Computed values

Calculations on Sn₃CGe₂ (space group I-4m2) with PET-OMAD-S (machine-learned potential) yield a Voigt–Reuss–Hill shear modulus of 28.93 GPa, a VRH-averaged elastic modulus E of 76.01 GPa, an elastic modulus C11 of 113.7 GPa, an elastic modulus C12 of 36.55 GPa, an elastic modulus C13 of 53.90 GPa and an elastic modulus C33 of 95.70 GPa.
Calculations on a sheet of ZnBi2Te4 (+1.2% biaxial strain in its plane) with revPBE (remark: doubtful) yield a CBM effective mass of 0.08 m₀.
Calculations on MnMoSi₂ (space group P2₁) with MACE-MPA-0 (machine-learned potential) yield an E_f of -0.4 eV atom⁻¹.
Calculations on Hf2ZrTiO8 (space group C222) (+4.5% biaxial strain in the (001) plane) with rev-vdW-DF2 yield a calculated min. direct gap of 2.983 eV.
With GGA-PBEsol, we obtain for HfTiIr₂Si₄ (space group Pm) (+2% biaxial strain in the (001) plane) a mean atomic volume of 15 Å³ per atom.
With MS2, we obtain for BVO₄ (space group I-4) a CBM effective mass of 2.61 m₀.
Calculations on Cd₄Hg₄S₇Se (space group Pm) with Stillinger-Weber (force field) yield a Voigt–Reuss–Hill shear modulus of 31.10 GPa, a VRH-averaged elastic modulus E of 80.07 GPa, a Poisson's ratio νH in the Hill approximation of 0.287, a longitudinal sound speed in the polycrystalline material of 4.044 km/s, a shear sound speed (polycrystalline) of 2.209 km/s and a θD from elastic constants of 249.8 K.
With PET-OMat-S (machine-learned potential), we obtain for HfTa₃C₄ (space group C2/m) a lowest optical-branch frequency at the BZ center (negative for an imaginary mode) of 97.49 1/cm.
Calculations on NaMg (space group Pmmn) with GGA-PBEsol yield a mean atomic volume of 27 Å³ per atom.
With MACE-MPA-0 (machine-learned potential), we obtain for ScNbN2Br2 (space group P-6m2) an elastic modulus C44 of 4.21 GPa.
Calculations on Mg₂PbPBr₃ (space group P4/mmm) with PBE+D3 yield a mean atomic volume of 27 Å³ per atom.
With GGA-PBE, we obtain for Sr₂PbTi₃O₉ (space group P4/mmm) (-0.5% biaxial strain in the (001) plane) (remark: doubtful) a directional harmonic mean hole mass ⟨1/mh*⟩⁻¹ of 1.467 m₀.
Calculations on a freestanding sheet of VSeTe with GGA-PBEsol yield a magnetization M of 0.3 μ_B/atom.
With GW (G₀W₀@PBE), we obtain for GeSi5 (space group P3m1) a calculated min. direct gap of 1.956 eV.
With GGA-PBEsol, we obtain for wurtzite AlN (space group P63mc) (-0.75% biaxial strain in the (0001) plane) (remark: without LO-TO splitting) an ω_max(Γ) of 722 1/cm. In the lab, AlN (F-43m) shows a highest zone-centre phonon of 646 cm⁻¹ (film, infrared spectroscopic ellipsometry).
With MS2, we obtain for Ta₂AsP (space group Imm2) (-3% biaxial strain in the (001) plane) a density of states within about 0.2 eV of the Fermi energy of 0.122 states/eV per atom.
With PET-OMat-S (machine-learned potential), we obtain for CoH (space group Fm-3m) a longitudinal sound speed in the polycrystalline material of 6.800 km/s, a shear sound speed (polycrystalline) of 3.900 km/s and a θD from elastic constants of 697.6 K.
With GGA-PBE, we obtain for Sn₂PbSi₅ (space group Pm) a mean atomic volume of 26 Å³ per atom.
With HSE06, we obtain for wurtzite CdS (space group P63mc) a calculated E_gap of 2.3 eV. Experiment gives CdS (P63mc) a band gap of 2.42 eV (bulk).
Calculations on HfZrGe₂O₈ (space group I-4) (+2% biaxial strain in the (001) plane) with GGA-PBE (remark: doubtful) yield a directional harmonic mean hole mass ⟨1/mh*⟩⁻¹ of 0.934 m₀ and a strain energy of 10.70 meV atom⁻¹.
With GGA-PBE, we obtain for CrAl₃O₆ (space group R3) (at 6 GPa) (remark: doubtful) a directional harmonic mean hole mass ⟨1/mh*⟩⁻¹ of 5.762 m₀.
With GGA-PBE, we obtain for Ga₂PAs (space group R3m) (on the lattice of In2PAs) a lowest optical-branch frequency at the BZ center (negative for an imaginary mode) of 73.27 1/cm.
Calculations on NiAg (space group R-3m) with vdW-DF2 yield an average Fermi velocity of 2.872 10⁵ m/s, a Voigt–Reuss–Hill shear modulus of 33.97 GPa, a VRH-averaged elastic modulus E of 91.26 GPa, an elastic modulus C11 of 163.2 GPa, an elastic modulus C12 of 69.39 GPa and an elastic modulus C13 of 63.77 GPa.
Calculations on TiGeO4 (space group P21/c) (-4.5% uniaxial strain along [100]) with GGA-PBEsol yield a lowest optical-branch frequency at the BZ center (negative for an imaginary mode) of 62.79 1/cm, a direction-averaged optical dielectric constant of 6.196 and a n∞ (orientational average) of 2.489.
With PBE+D3(BJ), we obtain for Sb2Se2Te (space group R-3m) (-1.5% uniaxial strain along [1-100]) a lattice parameter a of 4.068 angstrom, a c-axis length of 28.73 angstrom, a density ρ of 6.340 g cm⁻³, an average nearest-neighbour interatomic distance of 2.868 angstrom, a shortest bond length from Te to its first coordination sphere of 3.129 angstrom and a maximum distance from Te to its first-shell neighbors of 3.129 angstrom. Measurements on unstrained Sb2Se2Te (hexagonal, R-3m) find a = 4.12, c = 29.5 Å (single crystal, approximate, end of single-phase solid solution range).
Calculations on MoSeTe (space group P-6m2) (+2.25% uniaxial strain along [1-100], other dimensions held) with PBE+D3(BJ) yield a strain energy of 4.927 meV atom⁻¹ and a longitudinal stress in uniaxial tension (+) or compression (−) of 3.356 GPa.
Calculations on BaSrTi2O6 (space group Amm2) (-0.75% uniaxial strain along [001]) with GGA-PBE yield a mean atomic volume of 13 Å³ per atom.
Calculations on Mg₃CuO₄ (space group Pm-3m) (+1% biaxial strain in the (001) plane, other dimensions held) with GGA-PBEsol yield a calculated E_gap of 0.0 eV.
Calculations on Sn₃S₂Se (space group C2/m) (+2% uniaxial strain along [001]) with rev-vdW-DF2 yield a strain energy of 1.758 meV atom⁻¹ and a longitudinal stress in uniaxial tension (+) or compression (−) of 1.155 GPa.
Calculations on HgAlGaSe₄ (space group I-4) with r²SCAN yield an E_f of -0.7 eV atom⁻¹.
With LDA, we obtain for AsVSe4 (space group P-6m2) a magnetization M of 0.1 μ_B/atom.
Calculations on Nb4TiCN4 (space group R3m) (at 2.5 GPa) with r2SCAN+D3(BJ)-ATM yield a density of states within about 0.2 eV of the Fermi energy of 0.416 states/eV per atom.